Calculated properties

Q: What does PBEsol give for LuO$_8$ScTa$_2$ (P2, no. 3) (remark: doubtful)?
A: The hole effective mass (harmonic mean over directions) is 2.992 m0.

Task: estimate the PBE+D3(BJ) result for Al$_2$AsO$_8$P (P222, no. 16).
Answer: mean atomic volume 14.6 Å3/atom

Task: estimate the PBE result for GeN$_2$OSi (P2$_1$, no. 4) (+0.75% biaxial strain in the (100) plane).
Answer: theoretical E$_g$ (direct) 3.533 eV

Q: What does PBE give for a two-dimensional crystal of BiS$_3$Sb?
A: The average nearest-neighbor distance ⟨d$_{NN}$⟩ is 2.755 angstrom, the thickness d from the bottommost to the topmost atom is 6.579 angstrom, the lattice constant a is 3.987 angstrom and the d$_{avg}$ (S site to first-shell neighbours) is 2.834 angstrom.

Measurements on CrO2 (rutile, P42/mnm) find a saturation moment per atom of 0.67 μB (magnetization).
Task: estimate the PW91 result for CrO$_2$ (chromium dioxide) (Pbcn, no. 60).
Answer: net spin moment 0.67 μ_B/atom

Task: estimate the r2SCAN result for ClCuINa (R3m, no. 160) (at 2 GPa).
Answer: theoretical E$_g$ (direct) 2.076 eV

Task: estimate the r2SCAN+D3(BJ) result for Al$_3$As$_2$B$_3$N$_4$ (P3m1, no. 156) (at 4.5 GPa).
Answer: mean atomic volume 11.8 Å3/atom

Q: What does optB88-vdW give for tetragonal strontium tungstate (+3.6% uniaxial strain along [001])?
A: The hole effective mass (harmonic mean over directions) is 2.447 m0.

In experiments on unstrained CsSi (P-43n), the volume is 38.53 Å³/atom (293 K, diffraction).
Q: What does MACE-MPA-0 (machine-learned potential) give for CsSi (I41/acd) (+2.25% biaxial strain in the (100) plane)?
A: The mean atomic volume is 40.4 Å3/atom.

Task: estimate the PET-OMat-S (machine-learned potential) result for CuCrS$_2$ (copper chromium disulfide) (R3m, no. 160) (+3% biaxial strain in the (0001) plane, other dimensions held).
Answer: strain energy per atom 16.45 meV/atom and ⟨σ$_∥$⟩ (tension positive) 5.121 GPa

Task: estimate the r2SCAN result for Ge$_3$N$_8$Zr$_3$ (C2, no. 5) (-0.5% biaxial strain in the (100) plane).
Answer: lattice constant a 9.658 angstrom, unit-cell edge length b 7.519 angstrom, c-axis lattice parameter 6.758 angstrom, density ρ 5.620 g/cm3, average nearest-neighbor distance ⟨d$_{NN}$⟩ 1.888 angstrom and shortest Zr–neighbor distance in the first coordination shell 2.019 angstrom

Q: What does PET-OMat-S (machine-learned potential) give for Mn$_3$O$_8$W (C2/m, no. 12)?
A: The lowest optical phonon frequency at Γ (imaginary shown as negative) is 70.17 cm⁻¹.